Q: What does r²SCAN+rVV10 give for rhombohedral B₂SeS [R3m]?
A: The calculated band gap Eg is 2.13 eV.

Task: estimate the r2SCAN result for tetragonal BaZnSbF [P4/nmm].
Answer: volume 24.2 Å^3/atom
In the lab, it shows a volume of 24.08 Å³/atom (293 K, diffraction).

Task: estimate the r2SCAN result for hexagonal TiH₃ [P6₃/mmc].
Answer: magnetization M 0.00 μB/atom

Q: What does r2SCAN give for cubic HfIr [I4̄3m]?
A: The volume is 17.6 Å^3/atom.

Q: What does r2SCAN give for Pt2Mo-type VNi₂?
A: The shear elastic modulus is 94.6 GPa and the Young's modulus E is 250 GPa.

Q: What does r²SCAN+U+rVV10 give for monoclinic InCrCl₃ [Cc]?
A: The formation energy per atom is -1.18 eV atom⁻¹.

Q: What does DD-r²SCANH with spin-orbit coupling give for gamma-CsPbI₃?
A: The calculated band gap Eg is 1.79 eV.

Task: estimate the PBE result for trigonal Ta₅C₂S₄ [P3m1].
Answer: formation energy per atom -0.87 eV atom⁻¹

Q: What does r2SCAN give for tetragonal Cu₅Be₃Zn₂ [P4/mmm]?
A: The magnetization M is 0.00 μB/atom.

Task: estimate the r2SCAN result for rhombohedral ZrTi₂Ni₉ [R3̄m].
Answer: shear elastic modulus 95 GPa and Young's modulus E 247 GPa

Task: estimate the PBE result for cristobalite-type AlPO4 [I-4].
Answer: formation energy per atom -2.63 eV atom⁻¹
Experimentally, AlPO4 (hexagonal, P3121) has a formation enthalpy of -1734 kJ/mol (298.15 K).

Task: estimate the r2SCAN result for orthorhombic CaMgScF₇ [Imma].
Answer: formation energy per atom -4.04 eV atom⁻¹

Task: estimate the r²SCAN+rVV10 result for monoclinic H₅O₂I [Cm].
Answer: volume 12.8 Å^3/atom

Task: estimate the r2SCAN result for tetragonal PaOs₂Si₂ [I4/mmm].
Answer: magnetization M 0.00 μB/atom

Task: estimate the HSE06 result for tetragonal RbBaCuC₄ [I4mm].
Answer: calculated band gap Eg 3.36 eV

Task: estimate the r2SCAN result for rhombohedral BaMg₃ThN₄ [R3̄m].
Answer: crystal density 5.87 g/cm^3, formation energy with respect to competing phases 134 meV atom⁻¹ and cohesive energy Ec 4.60 eV atom⁻¹

Q: What does r²SCAN+U give for monoclinic Cs₇Na₅Ce₄F₂₄ [Cm] (remark: the magnetic order is undecided)?
A: The magnetization M is 0.10 μB/atom.

Q: What does PBE+U give for monoclinic Cs₃CoFeO₅ [Pm]?
A: The formation energy per atom is -1.52 eV atom⁻¹.

Task: estimate the PBE result for monoclinic Na₃BS₃ [C2/c].
Answer: magnetization M 0.00 μB/atom

Task: estimate the r²SCAN+U result for monoclinic CaCrF₅ [C2/c].
Answer: crystal density 3.14 g/cm^3 and formation energy with respect to competing phases 7 meV atom⁻¹

Q: What does r²SCAN+rVV10 give for monoclinic PbYCl₅ [C2/c]?
A: The crystal density is 4.72 g/cm^3, the formation energy with respect to competing phases is 18 meV atom⁻¹ and the cohesive energy Ec is 4.15 eV atom⁻¹.

Task: estimate the PBE result for cubic AgTaF₆ [Fm3̄m].
Answer: calculated smallest valence-to-conduction band separation at the same k-point 3.89 eV

Q: What does r²SCAN+rVV10 give for rhombohedral Ca₂PI [R3̄m]?
A: The crystal density is 3.38 g/cm^3, the formation energy with respect to competing phases is -67 meV atom⁻¹ and the cohesive energy Ec is 4.00 eV atom⁻¹.

Task: estimate the HSE06 result for TaO2 [P21/c].
Answer: calculated smallest valence-to-conduction band separation at the same k-point 0.79 eV
Experimentally, TaO2 (P42/mnm) has a band gap of 0.3 eV (film, spectroscopic ellipsometry).